Computed values

[optB88-vdW] InBN₂ (P6̄m2): enthalpy of formation = 1.08 eV/atom
[r²SCAN+D3(BJ)] MoW₂NbS₈ (P3m1), (0001)-plane biaxial strain: -1.5%: average DOS within approximately ±0.4 eV of the Fermi level = 0.194 states/eV per atom, energy difference ΔE with respect to the unstrained lattice = 7.813 meV per atom, avg. in-plane stress (+ = tension) = -4.556 GPa
[DFT (PBE)] cubic Cs₃Sb, uniaxial [110] strain of -1.2% (remark: doubtful): directional harmonic mean hole mass ⟨1/mh*⟩⁻¹ = 0.660 m_0
[MACE-MPA-0 (machine-learned potential)] WTaSb2 (P-6m2): bulk modulus = 161 GPa
[r2SCAN meta-GGA] C15 Al₂Sc: average DOS within approximately ±0.2 eV of the Fermi level = 0.553 states/eV per atom
[PET-OMat-S (machine-learned potential)] SnGeSe₄ (C2) (remark: doubtful: it includes the strain energy of another functional's geometry): total-energy difference E − E(ordered C2/m) = 1.519 meV per atom
[DFT (PBE)] NiCoRuAl3 (P4mm): average DOS within approximately ±0.2 eV of the Fermi level = 0.417 states/eV per atom
[PET-OMat-S (machine-learned potential)] Al₆NbCo (C2/m): enthalpy of formation = -0.27 eV/atom
[DFT (PBEsol)] PtRu₃ (Imm2), (001)-plane biaxial strain: +1.5%: average DOS within approximately ±0.2 eV of the Fermi level = 1.115 states/eV per atom, average electron speed at the Fermi level = 3.851 10⁵ m/s, energy difference ΔE with respect to the unstrained lattice = 12.04 meV per atom, avg. in-plane stress (+ = tension) = 9.099 GPa
[DFT (PBE)] WPCl (P6̄m2), pressure: 1 GPa: average DOS within approximately ±0.2 eV of the Fermi level = 0.646 states/eV per atom
[DFT (PBEsol)] pyrophanite (MnTiO3) (R-3): electron effective mass m* = 2.26 m_0
[DFT (PBE)] V₂HfH₄ (I4₁/a), (100)-plane biaxial strain: +1%: lattice parameter c = 7.910 Å, crystallographic density Dx = 8.145 g/cm3, average distance from each atom to its closest neighbor = 1.837 Å, shortest bond length from Hf to its first coordination sphere = 2.040 Å, d_max from Hf to its first coordination shell = 2.050 Å, strain component in the direction normal to (100) = -1.025 %
[DFT (PBE)] SnZn₃Ag₃Ge (Pm) (remark: doubtful: it includes the strain energy of another functional's geometry): enthalpy of formation = 0.11 eV/atom
[DFT (PBEsol)] CO₂ (P3₂21), pressure: 7.5 GPa: softest optical mode frequency at q = 0 (negative if unstable) = 209.8 cm⁻¹, orientationally averaged electronic relative permittivity εr,∞ = 3.498
[r2SCAN meta-GGA] Na2TaNbO6 (Fm-3m), +2% uniaxial strain along [110], other dimensions held (remark: doubtful): electron effective mass m* = 0.43 m_0
[DFT-LDA] Co₂SiGe (P4/mmm), uniaxial [110] strain of -1%: atomic volume = 10.9 Å3/atom
[PET-OMAD-S (machine-learned potential)] Cd₂Cs₂Cl₃Br₃ (P6̄m2), (101̄0)-plane biaxial strain: +2%: atomic volume = 32.9 Å3/atom
[DFT-LDA] GaIn₃SbP₃ (R3m), (0001)-plane biaxial strain: -1.5%: strain component in the direction normal to (0001) = 1.004 %
[DFT (PBEsol)] Ta₂TiHfO₈ (C222): net magnetic moment μ = 0.11 μ_B/atom
[mBJ] PbS (P6₃/mmc): electron effective mass m* = 0.35 m_0 [expt.: PbS (halite, Fm-3m): electron mass 0.16 m_e (density-of-states)]
[PBEsol+U] TiO2 (P42/nmc), at 16 GPa: theoretical Eg = 2.66 eV [expt.: TiO2 (phase not stated) at ambient pressure: band gap 3.0 eV (298 K)]
[DFT (PBEsol)] TaPb₂LaO₆ (C2/m), (001)-plane biaxial strain: -1.5%: d_max from O to its first coordination shell = 2.011 Å, strain component in the direction normal to (001) = 2.168 %
[DFT (PBE)] Zn₃MgO₄ (Cm), uniaxial [001] strain of +3%: theoretical smallest direct gap = 1.219 eV [expt.: Mg0.25Zn0.75O (alloy, wurtzite, P63mc): band gap 3.8 eV (film, 300 K, optical absorption)]
[PET-OMat-S+D3(BJ) (machine-learned potential)] Zn₃Be₂MgSe₆ (P31m): shear modulus (VRH average) = 29.72 GPa, VRH Young's modulus = 77.39 GPa, stiffness matrix element C11 = 106.6 GPa, stiffness matrix element C12 = 50.57 GPa, stiffness matrix element C13 = 37.07 GPa, stiffness matrix element C33 = 124.2 GPa